First-principles data

barium lanthanum ruthenium oxide Ba2LaRuO6 (space group P-1), point defect V(O)^{0} (site 2 of 3), 30-atom cell by HISS (remark: not the ground state; doubtful) → calculated widest band gap in the vicinity of the Fermi level 1.286 eV
MgBeZn2O4 (space group I-42m) by DSH → calculated widest band gap in the vicinity of the Fermi level 5.372 eV, calculated occupied-unoccupied gap 5.372 eV
HfZrO4 (space group I41md), neutral Zr-on-Hf antisite, 24-atom cell by r²SCAN → calculated widest band gap in the vicinity of the Fermi level 4.772 eV, calculated occupied-unoccupied gap 4.772 eV
HfS3 (space group P21/m), Te substituting for Hf, 12.5% Te by DD-r2SCANH+SOC (remark: doubtful: the cells may differ in a second way, such as a distortion that only some of them made, so their differences needn't come from the stated change) → calculated widest band gap in the vicinity of the Fermi level 2.277 eV, calculated occupied-unoccupied gap 2.277 eV; vs lab value: undoped HfS3 (ZrSe3 type, P21/m): optical gap 2.8 eV (optical absorption)
Ga6AlAs7 (space group I-4m2), Hg substituting for Ga (site 3 of 3), 8.33% Hg by SCAN+rVV10 → calculated widest band gap in the vicinity of the Fermi level 0.465 eV, calculated occupied-unoccupied gap 0.000 eV
chromium disulfide (CrS2) (space group R3m), point defect O(i)^{0}, 48-atom cell by rVV10 → calculated widest band gap in the vicinity of the Fermi level 0.429 eV, calculated occupied-unoccupied gap 0.429 eV
scheelite-type scandium orthovanadate, point defect Nb(Sc), 1 in 8 by HSE → calculated widest band gap in the vicinity of the Fermi level 2.383 eV, calculated occupied-unoccupied gap 2.383 eV, total spin moment per cell 2 μB, maximum atom-resolved spin moment 0.782 μB; vs lab value: undoped ScVO4 (I41/amd): optical gap 3.49 eV (77 K, lowest band of the luminescence excitation spectrum)
strontium manganese nitride Sr3MnN3 (space group Cmcm), point defect N(i)^{0}, 28-atom cell by PBEsol0 → calculated widest band gap in the vicinity of the Fermi level 1.946 eV, calculated occupied-unoccupied gap 1.946 eV, total spin moment per cell 1 μB, maximum atom-resolved spin moment 1.861 μB